First-principles data

Task: estimate the HSE06+D3 result for BF3 (boron trifluoride) [No. 63].
Answer: theoretical band gap 10.34 eV

Q: What does GW (G0W0@r2SCAN) give for Co2Al4O9 [No. 12]?
A: The theoretical band gap is 3.27 eV.

Q: What does DD-RSH-CAM with spin-orbit coupling give for As2Cl5 [P-1]?
A: The theoretical band gap is 3.96 eV.

Task: estimate the r2SCANh result for SrGaAsO [No. 186].
Answer: theoretical band gap 2.30 eV

Task: estimate the r2SCAN+U result for VP2O6 [No. 15].
Answer: theoretical band gap 3.20 eV

Q: What does HSE06 give for Mg2GeO4 [Fd-3m]?
A: The theoretical band gap is 5.22 eV.
In the lab, Mg2GeO4 (spinel, Fd-3m) shows an optical gap of 5.1 eV (film, spectroscopic ellipsometry).

Q: What does HSE06 give for CuVF4 [No. 14]?
A: The theoretical band gap is 0.23 eV.

Task: estimate the HSE06 result for MgC2 (magnesium acetylide) [No. 136].
Answer: theoretical band gap 3.79 eV

Q: What does DD-RSH-CAM with spin-orbit coupling give for K3TeSeSCl [No. 6]?
A: The theoretical band gap is 2.86 eV.

Task: estimate the r2SCAN result for AgBiS2 (silver bismuth sulfide) [No. 152].
Answer: theoretical band gap 1.18 eV
When AgBiS2 (alloy, Fm-3m) is measured, the band gap is 0.79 eV (photothermal deflection spectroscopy).

Q: What does r2SCAN+rVV10 give for Cs2HgSiTe4 [No. 5]?
A: The theoretical band gap is 1.51 eV.

Q: What does HSE06 give for orthorhombic GeS [Pnma]?
A: The theoretical band gap is 1.71 eV.
In experiments on it, the band gap is 1.6 eV.

Q: What does DD-r2SCANH with spin-orbit coupling give for ZrSn2O6 [No. 136]?
A: The theoretical band gap is 5.32 eV.

Q: What does r2SCAN give for LaTaO4 [C2/c]?
A: The theoretical band gap is 4.58 eV.

Q: What does TASK give for CdTiO3 (cadmium titanate) [No. 62]?
A: The theoretical band gap is 2.96 eV.
As measured, it has a band gap of 2.8 eV (powder, diffuse reflectance).

Task: estimate the HSE06 result for Tl2HgSnTe4 [No. 121].
Answer: theoretical band gap 0.46 eV

Task: estimate the r2SCAN result for HgGaAlSiAs4 [I-4].
Answer: theoretical band gap 0.74 eV

Q: What does r2SCAN give for Na4C4As [R-3m]?
A: The theoretical band gap is 0.00 eV.

Q: What does r2SCANh give for TiOF2 (titanium oxyfluoride) [No. 100]?
A: The theoretical band gap is 4.50 eV.
Measurements on TiOF2 (cubic, Pm-3m) find a band gap of 2.97 eV (powder, UV-Vis diffuse reflectance).

Q: What does HSE06 give for Au2SiTe3 [No. 36]?
A: The theoretical band gap is 0.23 eV.

Q: What does r2SCAN+rVV10 give for MgAs4 [No. 92]?
A: The theoretical band gap is 1.10 eV.

Task: estimate the HSE06 result for Mn5GeO12 [Cmmm].
Answer: theoretical band gap 1.77 eV

Q: What does HSE06 give for YbTa2O6 [Pnma]?
A: The theoretical band gap is 0.94 eV.

Task: estimate the HSE06 result for ordered MgSe0.5S0.5 [No. 122].
Answer: theoretical band gap 3.96 eV